Calculated properties

Task: estimate the GFN1-xTB (tight binding) result for GeSi7 [P-43m] (-2.4% biaxial strain in the (001) plane).
Answer: volume per atom 21.7 Å3/atom

Task: estimate the PET-OMat-S (machine-learned potential) result for monoclinic ordered Mg$_{0.25}$Zn$_{0.75}$O [No. 8] (ordered, space group P3m1).
Answer: volume per atom 12.4 Å3/atom

Q: What does PBE+D4 give for tetragonal HgCuBr$_2$ [No. 115]?
A: The volume per atom is 25.8 Å3/atom.

Q: What does DFT-PBEsol give for tetragonal Fe$_2$Co$_3$Pt$_7$Cu$_2$ [No. 99]?
A: The volume per atom is 13.2 Å3/atom.

Q: What does CHGNet 0.3.0 (machine-learned potential) give for tetragonal Ba$_2$BiTaO$_6$ [No. 123] (pressurized to 16 GPa)?
A: The volume per atom is 14.7 Å3/atom.

Task: estimate the MACE-MPA-0 (machine-learned potential) result for YSc4AlN6 [P4mm].
Answer: volume per atom 11.8 Å3/atom

Measurements on K2AgVS4 (Fddd) find a volume of 26.18 Å³/atom (diffraction).
Task: estimate the PET-OMat-S+D3(BJ) (machine-learned potential) result for orthorhombic K$_2$AgVS$_4$ [No. 70].
Answer: volume per atom 24.9 Å3/atom

Q: What does rigid-ion Morse (force field) give for rhombohedral ordered Mg$_{0.5}$Zn$_{0.5}$O [No. 166] (R$\bar{3}$m ordered phase, 12% dissimilar pairs)?
A: The volume per atom is 9.3 Å3/atom.